ZrWO4 in Pc, no. 7 / PET-OMat-S (machine-learned potential) / V/N: 11.8 A^3/atom
Sc3PdAl3Si2 in P-62m, no. 189 / DFT (PBEsol) / V/N: 16.8 A^3/atom
SrMg2AuGa in I4mm, no. 107 / DFT (r2SCAN) / E_form: -0.51 eV/atom
Cs3RbNa2P2 in P3m1 / DFT (PBEsol) / polycrystalline longitudinal sound velocity: 2.378 km s⁻¹ / speed of sound (shear waves, polycrystal): 1.401 km s⁻¹ / Debye temperature from elastic constants: 139.6 K
majindeite (Mg2Mo3O8) / hybrid DFT (HSE06) (remark: doubtful: the cells may differ in a second way, such as a distortion that only some of them made, so their differences needn't come from the stated change) / E_form: -2.20 eV/atom
h-BN in P63/mmc, -0.75% uniaxial strain along [1-100] / rVV10 (remark: without LO-TO splitting) / highest Γ-point phonon frequency: 1347 1/cm [measured: unstrained BN (hexagonal, AA' stacking, P63/mmc): highest zone-centre phonon 1367 cm⁻¹ (infrared spectroscopy)]
Mg2Hf4CN in P-3m1, no. 164 / optB86b-vdW / electronic DOS in a window of about ±0.2 eV centered on the Fermi energy: 0.584 states/eV per atom
RbPS2 in Cc, no. 9 / hybrid DFT (HSE06) / V/N: 31.7 A^3/atom
ScRhAu2 in P4/mmm, +3% uniaxial strain along [110], other dimensions held / MS2 / electronic DOS in a window of about ±0.2 eV centered on the Fermi energy: 0.144 states/eV per atom / E_strain: 9.023 meV/atom / uniaxial stress (tension positive): 6.079 GPa
RePd2 in Cmcm, no. 63, with the lattice vectors of ReNi2 / hybrid DFT (HSE06) (remark: without LO-TO splitting) / highest Γ-point phonon frequency: 368 1/cm
Hf2GeSiO8 in C2/m, no. 12 / DFT (PBEsol) / calculated lowest direct bandgap: 1.570 eV
ZrPdSi2 in R-3m, no. 166 / hybrid DFT (HSE06) / V/N: 16.1 A^3/atom
Ti2Zr2BiSb in Cmcm / r2SCAN+SOC / electronic DOS in a window of about ±0.4 eV centered on the Fermi energy: 0.937 states/eV per atom
stannite-type CZTS / PET-OMAD-S (machine-learned potential) / stiffness matrix element C44: 40.14 GPa / Hill-averaged Poisson ratio: 0.338 / polycrystalline longitudinal sound velocity: 4.910 km s⁻¹ / speed of sound (shear waves, polycrystal): 2.431 km s⁻¹ / Debye temperature from elastic constants: 302.4 K [measured: Cu2ZnSnS4 (I-4): Debye temperature 302 K (single crystal, calorimetric, heat capacity below 7 K)]
ordered Mg0.5Hg0.5Te in Pmn2_1, no. 31 / BLYP / V/N: 37.9 A^3/atom
Ir3CuAl4 in P4/mmm, no. 123, with the lattice vectors of Co3CuAl4 / hybrid DFT (HSE06) (remark: without LO-TO splitting) / highest Γ-point phonon frequency: 526 1/cm
zinc-blende beryllium selenide in F-43m, no. 216, -2.4% equibiaxial strain in (111) / SevenNet-l3i5 (machine-learned potential) (remark: without LO-TO splitting) / highest Γ-point phonon frequency: 500 1/cm [measured: BeSe (F-43m): highest zone-centre phonon 501 cm⁻¹ (film, Raman scattering)]
Cd4SnSe5 in I4/mmm, -1% uniaxial strain along [110] / DFT (PBEsol) / frequency of the lowest Γ-point optical mode (negative values denote imaginary frequencies): 31.66 1/cm
diplatinum silicide in I4/mmm, no. 139, -2.4% equibiaxial strain in (100) / DFT (PBEsol) / frequency of the lowest Γ-point optical mode (negative values denote imaginary frequencies): 153.6 1/cm
Pb6Se4S in C2, no. 5 / PET-OMat-S (machine-learned potential) / polycrystalline shear modulus in the Voigt-Reuss-Hill approximation: 14.35 GPa / Hill Young's modulus EH: 37.44 GPa / highest zone-center phonon frequency of the computed cell: 169.3 1/cm / mixing energy relative to Pb6S5 and Pb6Se5 in the C2/m structure: 4.391 meV/atom / Hill-averaged Poisson ratio: 0.304 / polycrystalline longitudinal sound velocity: 2.550 km s⁻¹
CaFe2Si2N in I4/mmm / DFT (LDA) (remark: doubtful: it includes the strain energy of another functional's geometry) / E_form: -0.79 eV/atom
Ca4TeSeF4 in Cmmm / DFT (r2SCAN) / V/N: 18.5 A^3/atom
SrLuAuSTe2 in Cmcm / MS2 / calculated band gap: 0.94 eV
NaHg2AlS4 in I-42m / DFT (r2SCAN) / electron effective mass m*: 0.18 m_e
Li5PSe in P4/mmm, no. 123 / DFT (PBEsol) / incompressibility: 40 GPa
AuCuAl2Se4 in I-4 / DFT (PBEsol) / V/N: 22.5 A^3/atom
Cu2Al2SeTe3 in C2, no. 5 / PET-MAD-S 1.6 (machine-learned potential) / V/N: 25.9 A^3/atom
YFeB2O6 in R-3 / PBEsol+SOC (remark: not the ground state) / magnetic moment per atom: 0.50 Bohr magnetons per atom
TaWCu2 in Pm / DFT (PBEsol) / V/N: 14.0 A^3/atom
Ti6Cd2Cu in Fmmm / DFT (r2SCAN) / E_form: -0.06 eV/atom
LaTiCu2Ga in I-4m2 / DFT (r2SCAN) / E_form: -0.27 eV/atom
Ga4C2SSe in I-4, no. 82, with the lattice vectors of Al4C2SSe / PBEsol+D3(BJ) / calculated lowest direct bandgap: 1.303 eV